Sc2H3P3O9 [P63/m], +3.6% biaxial strain in the (0001) plane; SevenNet-0 (machine-learned potential) (remark: without LO-TO splitting); ω_max(Γ): 2284 cm⁻¹
ordered W0.5Mo0.5S2 [P-6m2], (0001) in-plane biaxial strain of -2%; PET-OMat-S+D3(BJ) (machine-learned potential); softest optical mode frequency at q = 0 (negative if unstable): 24.64 cm⁻¹
VTiHf2N4 [Cmmm], (001) in-plane biaxial strain of -1%; MACE-MPA-0 (machine-learned potential); energy difference ΔE with respect to the unstrained lattice: 3.116 meV per atom; mean in-plane normal stress in the tension-positive convention: -4.773 GPa
brookite TiO2 [Pbca], +0.8% biaxial strain in the (010) plane; GGA-PBEsol; lattice parameter a: 5.167 Å; b: 9.091 Å; lattice parameter c: 5.487 Å; density: 4.117 g/cm^3; average nearest-neighbor distance: 1.881 Å; shortest bond length from O to its first coordination sphere: 1.863 Å [measured: TiO2 (Pbca): a = 5.145, b = 9.184, c = 5.447 Å (diffraction, on the paper's own axes); unstrained TiO2 (brookite, Pbca): density 4.14 g/cm³]
Ba2LaTaO6 [R-3], +4.5% biaxial strain in the (0001) plane, other dimensions held; r²SCAN (remark: without LO-TO splitting); ω_max(Γ): 712 cm⁻¹
WTaZrN3 [P3m1], pressurized to 10 GPa; r²SCAN; lattice parameter a: 3.108 Å; lattice parameter c: 7.608 Å; density: 13.00 g/cm^3; average nearest-neighbor distance: 2.170 Å; shortest bond length from W to its first coordination sphere: 2.138 Å; d_max from W to its first coordination shell: 2.205 Å
ordered Hf0.5Zr0.5S2 [P2/m], sheared by +2.25% between the [010] and [100] axes; PBE+D3(BJ); energy difference ΔE with respect to the unstrained lattice: 0.436 meV per atom; tangential stress: 0.288 GPa
InGaAlN3 [Cm], +2.25% shear strain between [001] and [010]; GGA-PBE; electron effective mass: 0.13 mₑ